Formula & Space group & Case & Functional & Remark & Result & experimental value \\
\hline
SnGe2O6 & C222 & - & PBEsol & without LO-TO splitting & highest Γ-point phonon frequency 999 cm-1 & - \\
ordered MnSe$_{0.5}$Te$_{0.5}$ & P4/mmm & - & PBE & not the ground state & calculated density 6.007 g cm⁻³; mean nearest-neighbour distance 2.789 Å; lattice constant a 3.960 Å; c lattice constant 5.578 Å; mean distance between the manganese site and the 5 closest atoms 2.796 Å & - \\
PbZnTe2 & R-3m & - & PBEsol & - & lattice constant a 4.231 Å; c lattice constant 21.28 Å; calculated density 7.970 g cm⁻³; mean nearest-neighbour distance 2.947 Å & - \\
hcp La & P63/mmc & +0.8% biaxial strain in the (0001) plane & PBEsol & - & density of electronic states g(E) within roughly 0.2 eV on either side of the Fermi level 1.838 states/eV per atom; average Fermi velocity 3.718 10⁵ m/s; energy relative to the unstrained structure 0.536 meV/atom; ⟨σ$_{∥}$⟩ (tension positive) 0.345 GPa & - \\
FeNiS$_{4}$ & P2/m & +0.5% uniaxial strain along [100] & LDA & - & largest S–ligand distance in the first coordination shell 2.298 Å; mean transverse normal strain -0.134 % & - \\
Ir$_{7}$Pt & Cmmm & -2.4% biaxial strain in the (010) plane & r²SCAN & - & calculated energy band gap 0.0 eV & - \\
CdCuO$_{2}$ & P4/mmm & - & PBEsol & - & density of electronic states g(E) within roughly 0.2 eV on either side of the Fermi level 0.188 states/eV per atom; average Fermi velocity 6.247 10⁵ m/s; G$_{H}$ 44.42 GPa; aggregate Young's modulus Y (VRH) 121.5 GPa; elastic stiffness coefficient c$_{11}$ 316.3 GPa; elastic stiffness coefficient c$_{12}$ 191.2 GPa & - \\
Cd2LaTaN4 & I-4m2 & at 12 GPa & PBEsol & - & density of electronic states g(E) within roughly 0.2 eV on either side of the Fermi level 0.070 states/eV per atom & - \\
ordered In$_{0.5}$Al$_{0.5}$P & F$\bar{4}$3m & - & PBE & - & hole effective mass m$_{h}$* harmonically averaged over directions 0.275 m_e & - \\
Ag$_{5}$CuSn$_{2}$ & Pmm2 & -2% biaxial strain in the (100) plane & PBE & - & energy relative to the unstrained structure 4.553 meV/atom; ⟨σ$_{∥}$⟩ (tension positive) -2.195 GPa & - \\
ordered Ge$_{0.25}$Si$_{0.75}$O$_{2}$ & C2 & - & PET-OMat-S (machine-learned potential) & - & volume 15 Å³/atom & - \\
Cu3Au-type MnNi$_{3}$ & - & - & LDA (VWN) & - & density of electronic states g(E) within roughly 0.2 eV on either side of the Fermi level 1.263 states/eV per atom; electron spin polarization in an energy window around E$_{F}$ 11.66 %; highest spin moment of any atom 3.007 Bohr magnetons & ordered moment = 3.15 μB (for Mn, atomically ordered alloy, approximate value) \\
C$_{2}$GeLi$_{3}$ & Imm2 & - & PBE & - & volume 16 Å³/atom & - \\
ordered CuScS$_{1.5}$Se$_{0.5}$ & C2 & -1% uniaxial strain along [100] & PBEsol & doubtful & mean transverse normal strain 0.514 % & - \\
CNdRh$_{3}$ & Pm$\bar{3}$m & +0.75% biaxial strain in the (001) plane & r²SCAN & - & volume 15 Å³/atom & - \\
Hg$_{2}$Te$_{3}$Zn & C2 & -1% biaxial strain in the (100) plane & PBE0@PBE & - & calculated smallest direct gap 1.693 eV & - \\
HfWO5 & Amm2 & - & PET-OMat-S (machine-learned potential) & - & volume 15 Å³/atom & - \\
VReS4 & - & sheet, on the lattice of MoReS4 & PW91 & - & electron affinity 4.7 eV & - \\
HfS$_{4}$Sn & P$\bar{3}$m1 & - & HSE06@PBE & - & calculated smallest direct gap 2.542 eV & - \\
ordered PbHf$_{0.5}$Zr$_{0.5}$O$_{3}$ & P4mm & -0.8% biaxial strain in the (110) plane & SevenNet-l3i5+D3(BJ) (machine-learned potential) & - & energy relative to the unstrained structure 1.609 meV/atom; ⟨σ$_{∥}$⟩ (tension positive) -2.271 GPa & - \\
cubic BaF2 & Fm-3m & -1% biaxial strain in the (110) plane & PBE & - & volume 20 Å³/atom & unstrained BaF2 (Fm-3m): volume = 19.86 Å³/atom (diffraction) \\
MoSTe & - & sheet, +1.5% biaxial strain in its plane & PBE & - & energy relative to the unstrained structure 5.516 meV/atom; average in-plane stress σ$_{2D}$ (+ tensile, − compressive) 1.816 N/m & - \\
titanium carbide & Immm & on the lattice of TiB & PBE & - & density of electronic states g(E) within roughly 0.4 eV on either side of the Fermi level 0.170 states/eV per atom & - \\
Mg$_{2}$O$_{3}$Zn & P3m1 & P3m1 order with 33% unlike pairs & r²SCAN & - & ΔE relative to the P3m1 ordered structure (17% unlike pairs) -2.046 meV/atom & - \\